tetragonal double perovskite Sr$_2$ZnWO$_6$; r2SCAN; computed energy band gap: 3.41 eV
CuIn$_5$S$_8$ [C2]; HSE06; computed energy band gap: 1.46 eV; vs expt.: CuIn5S8 (alloy, Fd-3m): band gap 1.5 eV (optical gap)
orthorhombic Ru$_2$Sn$_3$; HSE06; computed energy band gap: 0.16 eV
ZrSnSe$_4$ [P2/m]; HSE06; computed energy band gap: 0.00 eV
KAg$_3$Te$_2$ [C2/m]; HSE06; computed energy band gap: 0.89 eV
In$_3$Te [Imma]; r2SCAN+rVV10; computed energy band gap: 0.00 eV
MgZr$_4$C$_3$ [R-3m]; r2SCAN; computed energy band gap: 0.00 eV
HfSnO$_4$ [P2/c]; PBE0; computed energy band gap: 6.01 eV
Zr$_{11}$VO$_{24}$ [P1]; HSE06; computed energy band gap: 3.40 eV
SbAs3Se6 [P21/m]; HSE06; computed energy band gap: 0.94 eV
KLiZnS$_2$ [I-4m2]; r2SCAN+rVV10; computed energy band gap: 3.11 eV
α′-Ga$_2$S$_3$ [Cc]; G0W0 with spin-orbit coupling; computed energy band gap: 3.38 eV; vs expt.: band gap 3.2 eV